γ-H4NBr (P4/nmm): theory against experiment

Lattice constant a: measured: 4.034 Å (tetragonal CsCl type, below -38 C); 5.826 Å (diffraction) | calculated: HSE06+D3 5.72 Å
Volume: measured: 11.70 Å³/atom (diffraction) | calculated: PET-OMAD-S+D3(BJ) (machine-learned potential) 10.26 Å³/atom; vdW-DF2 11.85 Å³/atom; PBEsol+D3 9.87 Å³/atom; r2SCAN+D3(BJ) 10.7 Å³/atom; SevenNet-l3i5+D3(BJ) (machine-learned potential) 10.98 Å³/atom; PET-OMat-S+D3(BJ) (machine-learned potential) 10.85 Å³/atom; rVV10 11.08 Å³/atom; r2SCAN+rVV10 10.74 Å³/atom; DFT-LDA 9.906 Å³/atom; r2SCAN+D4 10.95 Å³/atom; HSE06+D3 11.21 Å³/atom; PET-MAD-S 1.6+D3(BJ) (machine-learned potential) 10.94 Å³/atom; rev-vdW-DF2 10.97 Å³/atom; SCAN+rVV10 10.57 Å³/atom
Lattice constant c: measured: 4.046 Å (tetragonal, PH4I type, 128 K); 4.055 Å (tetragonal, PH4I type, 202 K); 4.136 Å (diffraction); 4.05 Å (γ (B25), 173 K) | calculated: HSE06+D3 4.109 Å